[r2SCAN+rVV10] tetragonal bismuth oxyiodide: V/N = 25 A^3/atom; vs experiment: volume 24.16 Å³/atom (diffraction)
[r2SCAN+U] VCO3 (space group R-3c): V/N = 10 A^3/atom